Computed values

Ru3Al (Fm-3m, No. 225); revTPSS; atomic volume: 14 A^3/atom
ScYPtGa (Amm2); HSE06; atomic volume: 21 A^3/atom
CrC4 (P4/mnc, No. 128); PET-OMat-S (machine-learned potential); atomic volume: 9 A^3/atom
Cd2MgSTe2 (Cm, No. 8); PET-OMAD-S (machine-learned potential); atomic volume: 30 A^3/atom
Ga3GeCN3 (Pm, No. 6), at 1.5 GPa; PET-OMat-S (machine-learned potential); atomic volume: 12 A^3/atom
η-AuSn4 (Ccce, No. 68); optB88-vdW; atomic volume: 27 A^3/atom [experimental value: AuSn4 (Aea2): volume = 24.84 Å³/atom (diffraction)]
Cu2In3 (P-3m1, No. 164); BEEF-vdW; atomic volume: 21 A^3/atom
TiHgSe2 (R3m, No. 160); r2SCAN; atomic volume: 25 A^3/atom
MgRhPdZn (F-43m); PBEsol; atomic volume: 14 A^3/atom
HfPb2GeO8 (Cmmm, No. 65); r2SCAN+rVV10; atomic volume: 12 A^3/atom
InAl2As3 (Imm2, No. 44), at 4 GPa; LDA; atomic volume: 23 A^3/atom
B2 CoFe (Pm-3m), -2.4% biaxial strain in the (110) plane; HISS; atomic volume: 11 A^3/atom [experimental value: unstrained CoFe (Pm-3m): volume = 11.66 Å³/atom (diffraction)]
Hg2STe (P-4m2), +1% biaxial strain in the (001) plane; PBEsol+D3(BJ); atomic volume: 29 A^3/atom
MgCd4S2Se3 (R3m, No. 160); PET-MAD-S 1.6 (machine-learned potential); atomic volume: 27 A^3/atom
Au2AgPdIn2 (C2, No. 5); r2SCAN; atomic volume: 18 A^3/atom
RhP (Pnma); r2SCAN+rVV10; atomic volume: 14 A^3/atom
gamma-Si3N4 (Fd-3m), +3% uniaxial strain along [111]; GFN1-xTB (tight binding); atomic volume: 9 A^3/atom [experimental value: unstrained Si3N4 (P63/m): volume = 10.39 Å³/atom (200 K, diffraction)]
SrCu2O2 (I4_1/amd, No. 141), uniaxial strain ∥ [110]: +1.6%; rigid-ion Morse (force field) (remark: doubtful: it relaxed to a cell whose proportions differ from the given one's by over 8%); atomic volume: 14 A^3/atom
BeSe (P4/nmm); PET-OMAD-S+D3(BJ) (machine-learned potential); atomic volume: 17 A^3/atom
Nb3TiC2N2 (Pmm2); PET-OMat-S (machine-learned potential); atomic volume: 11 A^3/atom
Cs2RbKCl2F2 (P2/m); optPBE-vdW; atomic volume: 33 A^3/atom
Mg5PdAl (P4/mmm, No. 123); PBEsol; atomic volume: 20 A^3/atom
NaNbO3 (P4mm, No. 99); AM05; atomic volume: 12 A^3/atom [experimental value: NaNbO3 (Pbcm): volume = 11.88 Å³/atom (diffraction)]
ZrTiO4 (C2), +1.5% biaxial strain in the (001) plane; PET-MAD-S 1.6 (machine-learned potential); atomic volume: 13 A^3/atom